DFT results

[rVV10] CdPSeTe₂ (space group C2/m): mean atomic volume = 30 Å³/atom
[DFT-LDA] MnSc₂S₂Se₂ (space group P1): mean atomic volume = 24 Å³/atom
[rVV10] Sn₃Se₃S₂Te (space group P1): mean atomic volume = 27 Å³/atom
[HSE] CuTlSe₂ (space group I4̄2d): mean atomic volume = 26 Å³/atom [measured: volume = 24.81 Å³/atom (diffraction)]
[r2SCAN+SOC] Ba₂AuIn₃ (space group Cm): mean atomic volume = 31 Å³/atom
[GGA-PBEsol] SnPbSi₂ (space group R3m): mean atomic volume = 28 Å³/atom
[HISS] Sn₅Se₄Te (space group R3̄m): mean atomic volume = 28 Å³/atom
[GGA-PBEsol] B1 radium sulfide: mean atomic volume = 35 Å³/atom
[optB88-vdW] Pt5S3Se5Te2 (space group P3m1), at 6 GPa: mean atomic volume = 20 Å³/atom
[PET-OMAD-S (machine-learned potential)] Ca₃PbF₈ (space group Pm3̄m), biaxial ε∥ = +0.8%, (001) plane: mean atomic volume = 14 Å³/atom
[MACE-MPA-0 (machine-learned potential)] Nb3Al5 (space group Fmm2): mean atomic volume = 17 Å³/atom
[DFT-LDA] rock-salt titanium carbide (space group Fm3̄m), uniaxial strain ε = -0.75% along [001]: mean atomic volume = 10 Å³/atom [measured: unstrained TiC (Fm-3m): volume = 10.13 Å³/atom (diffraction)]
[EAM (force field)] MoCo₂NiAl₂ (space group I4mm): mean atomic volume = 14 Å³/atom
[GGA-PBEsol] Ti2Ru3Ni (space group R-3m): mean atomic volume = 14 Å³/atom
[GGA-PBEsol] PbSn₂ZnS₄ (space group Cm): mean atomic volume = 24 Å³/atom
[SevenNet-0 (machine-learned potential)] RhPtAl2 (space group Cmmm) (remark: doubtful: it relaxed to a cell whose proportions differ from the given one's by over 8%): mean atomic volume = 14 Å³/atom